DFT results

With DFT-r2SCAN, we obtain for Fe$_2$AsPTe$_2$ (space group P$\bar{1}$) (remark: doubtful) a harmonic average of the effective mass of holes over crystal directions of 1.629 m_0.
Calculations on Sr$_2$Ta$_2$O$_7$ (strontium pyrotantalate) (space group C2/m) with DFT-PBEsol yield a total (electronic + ionic) dielectric constant of 9.6.
When NbZn3 (Pm-3m) is measured, a = 3.934 Å (diffraction). With DFT-PBEsol, we obtain for L12 NbZn3 (space group Pm-3m) a unit-cell parameter a of 3.871 Å, a ρ$_{calc}$ of 8.276 g/cm^3 and a mean nearest-neighbour (NN) spacing of 2.737 Å.
Calculations on SrCuNiZn2 (space group Cmcm) with DFT (LDA) yield a density of states N(E) averaged over approximately E$_F$ ± 0.2 eV of 0.488 states/eV per atom.
Calculations on CdO (cadmium oxide) (space group Pm$\bar{3}$m) with DFT-HSE06 yield a density of states N(E) averaged over approximately E$_F$ ± 0.2 eV of 0.175 states/eV per atom and a Fermi velocity averaged over the Fermi surface of 1.414 10⁵ m/s.
Calculations on YScGaN3 (space group P3m1) (+1% uniaxial strain along [1-100]) with DFT-PBEsol yield a total energy per atom referenced to zero strain of 0.623 meV per atom and a uniaxial tensile stress (negative in compression) of 1.738 GPa.
Calculations on ZnPb$_3$Te$_4$ (space group P$\bar{4}$3m) with SevenNet-l3i5+D3(BJ) (machine-learned potential) yield a cell volume per atom of 41.8 Å^3/atom.
With DD-RSH-CAM, we obtain for NaScO$_2$ (space group P6$_3$/mmc) a computed energy band gap of 7.59 eV.